First-principles data

* ordered Sn0.2Si0.8C (space group P3m1): HSE06+D3(BJ) computed direct gap E_g,dir 3.133 eV
* C6HfTa5 (space group P-3m1), uniaxial [0001] strain of +2.4%: PBEsol mean ε_trans -0.604 %
* FeCoPdNi (space group Pmmm), +1.5% uniaxial strain along [010]: SevenNet-l3i5 (machine-learned potential) cell volume per atom 12.4 Å^3/atom
* LiN2Ta (space group R-3m): PBE computed direct gap E_g,dir 1.876 eV
* ordered In0.5Ga0.5AlO3 (space group R3), biaxially strained by -3.6% in the (10-10) plane, cell otherwise fixed: LDA (remark: doubtful) orientationally averaged effective hole mass (harmonic average) 1.615 m_e
* IPZn2, 2D sheet: PBE computed direct gap E_g,dir 1.413 eV
* Ga2In4LuY (space group Pmm2), (001) biaxial strain, ε = +3%: PBEsol lattice parameter a 4.501 angstrom, b-axis length 4.583 angstrom, lattice constant c 8.702 angstrom, ρ_calc 7.978 g/cm3, average nearest-neighbor distance 3.103 angstrom, shortest bond length from Y to its first coordination sphere 3.083 angstrom
* Cs2F6Pd (space group Fm-3m), uniaxial [111] strain of +1%: HSE06@PBE computed band gap 4.50 eV
* S4SnV (space group P2/m): r²SCAN+rVV10 DOS within ~0.2 eV of E_F 0.451 states/eV per atom, DOS spin polarization near E_F 73.97 %, max. atomic spin moment m_s 1.199 Bohr magnetons
* FeO3Ti (space group R3c), under an applied pressure of 5 GPa: revPBE (remark: doubtful) DOS within ~0.2 eV of E_F 0.356 states/eV per atom, DOS spin polarization near E_F -100 %
* Au2AgSn (space group Amm2), +4.5% uniaxial strain along [001]: r²SCAN+D3(BJ) DOS within ~0.2 eV of E_F 0.258 states/eV per atom, axial stress under uniaxial loading (tensile positive) 0.974 GPa
* B2Ga3P3Sb2 (space group R3m): PET-OMAD-S (machine-learned potential) heat of formation 0.02 eV per atom
* MoNbSSe3 (space group P3m1): rev-vdW-DF2 DOS within ~0.2 eV of E_F 0.468 states/eV per atom
* ordered HgS0.25Se0.5Te0.25 (space group Amm2): Stillinger-Weber (force field) cell volume per atom 28.6 Å^3/atom
* BaHg2P2 (space group I4/mmm): PET-MAD-S 1.6 (machine-learned potential) heat of formation -0.43 eV per atom
* ordered Cd0.5Mg0.5O (space group R-3m): PBEsol heat of formation -1.87 eV per atom
* Br3CsV (space group P63/mmc): PBEsol (remark: not the ground state) frequency of the lowest Γ-point optical mode (negative values denote imaginary frequencies) 31.18 cm⁻¹
* F10Ge3Hf (space group Pmmm): PBE heat of formation -2.44 eV per atom
* Ge2SSe (space group Pmn21), +0.8% biaxial strain in the (010) plane: rev-vdW-DF2 maximum distance from S to its first-shell neighbors 2.502 angstrom, lattice strain perpendicular to the (010) planes -0.369 %
* titanium dioxide-II, (001) biaxial strain, ε = -1.5%: Buckingham (force field) cell volume per atom 9.8 Å^3/atom; vs measured: unstrained TiO2 (P42/mnm): volume 10.38 Å³/atom (diffraction)
* NiPdGeSi (space group Pm), +1% biaxial strain in the (100) plane: PBEsol DOS within ~0.2 eV of E_F 0.271 states/eV per atom, energy relative to the unstrained structure 2.090 meV per atom, average of the two in-plane principal stresses (tension taken as positive) 2.326 GPa
* Co2PtNi2 (space group R-3m): PET-OMat-S (machine-learned potential) bulk modulus B_0 194 GPa
* FePt (space group Pm-3m), under an applied pressure of 7.5 GPa: LDA DOS within ~0.2 eV of E_F 1.494 states/eV per atom, DOS spin polarization near E_F -83.39 %, max. atomic spin moment m_s 2.907 Bohr magnetons; vs measured: FePt (chemically ordered) at ambient pressure: ordered moment 2.8 μB (for Fe, neutron diffraction)
* NbVGa6 (space group C2/m): MACE-MPA-0 (machine-learned potential) bulk modulus B_0 124 GPa